r2SCAN0 gives tetragonal AgAlTe2 (space group P42/m, No. 84) a volume of 36.6 Å³ per atom. As measured, AgAlTe2 (I-42d) has a volume of 29.31 Å³/atom (diffraction).
LDA gives trigonal ordered CGe0.5Si2.5 (space group P3m1, No. 156) a volume of 14.6 Å³ per atom.
PBEsol gives rhombohedral MgSc2ZrO6 (space group R3, No. 146) a volume of 11.5 Å³ per atom.
DD-r2SCANH+SOC predicts that tetragonal Ti4Pt4In2BiSb (space group I-4, No. 82) (ε_[110] = +4.5%, uniaxial) has a calculated band gap of 0.91 eV.
PBEsol gives NbCr3 (space group Immm) (remark: without LO-TO splitting) a highest zone-center phonon frequency of 334 cm⁻¹.
HSE06 predicts that orthorhombic TaCuAl (space group Imma, No. 74) has a density of states within about 0.4 eV of the Fermi level of 0.403 states/eV per atom.
LDA predicts that orthorhombic LaInO3 (space group Pnma) (remark: doubtful: it includes the strain energy of another functional's geometry) has a formation energy of -2.75 eV per atom.
r2SCAN gives rhombohedral ordered AlP0.2Sb0.8 (space group R3m, No. 160) (at 4.5 gigapascals) a lattice constant a of 4.180 Å, a lattice constant c of 51.33 Å, a density of 4.188 g/cm³, a mean distance to the nearest neighbour of 2.527 Å, a shortest distance from Sb to its first shell of neighbours of 2.586 Å and a longest distance from Sb to its first shell of neighbours of 2.615 Å.
BLYP predicts that NiRh2Ga3 (space group P4/mmm) has a formation energy of -0.37 eV per atom.
r2SCAN predicts that rhombohedral GaSb3STe5 (space group R3m, No. 160) (at 4 gigapascals) has a density of states within about 0.2 eV of the Fermi level of 0.134 states/eV per atom.
HSE06 predicts that tetragonal CaAuAgGe2 (space group I-4m2, No. 119) has a formation energy of -0.37 eV per atom.
HSEsol predicts that Cd3ZnSe4 (space group R3m) has a lowest optical phonon at the zone centre (negative if imaginary) of 30.09 cm⁻¹.
GAM gives tetragonal Cs5AuO2Te (space group P4/mmm, No. 123) (remark: doubtful) a hole mass (harmonic mean over directions) of 2.007 m_e.
r2SCAN gives BaSr3I4Br4 (space group Pm) a hole mass (harmonic mean over directions) of 0.933 m_e, a highest zone-centre vibration of the computed cell of 131.4 cm⁻¹ and an energy of mixing from BaIBr and SrIBr in the Pnma structure of 3.800 meV/atom.
r2SCAN predicts that rhombohedral Cd4ZnS3Se2 (space group R3m, No. 160) (remark: without LO-TO splitting) has a highest zone-center phonon frequency of 318 cm⁻¹.
DD-r2SCANH gives layered hexagonal MgMoN2 (ε_[11-20] = -0.8%, uniaxial) a calculated smallest direct gap of 2.226 eV.
r2SCAN gives tetragonal CsRbAgCl7 (space group I-4m2, No. 119) a formation energy of -1.15 eV per atom.
r2SCAN predicts that tetragonal NaCu2AsTe4 (space group I-42m, No. 121) has a formation energy of -0.20 eV per atom.
HSE06 gives tetragonal CdHgZn2Se4 (space group P-42m, No. 111) a lowest optical phonon at the zone centre (negative if imaginary) of 35.33 cm⁻¹.
r2SCAN predicts that orthorhombic Ca3Ag2Ga (space group Cmmm, No. 65) has a formation energy of -0.35 eV per atom.
r2SCAN+D3(BJ)-ATM predicts that rhombohedral ordered HgSe0.8Te0.2 (space group R3m, No. 160) has a volume of 30.3 Å³ per atom.
LDA gives tetragonal SrPt2In2 (space group I4/mmm, No. 139) a volume of 22.1 Å³ per atom.
LAK predicts that K2VMnF6 (space group Fm-3m) has a volume of 14.4 Å³ per atom.
PBE0 predicts that tetragonal ordered Ba0.8Ca0.2Te (space group I4/mmm, No. 139) (under biaxial strain of +0.8% in the (110) plane) has a lowest optical phonon at the zone centre (negative if imaginary) of 26.82 cm⁻¹.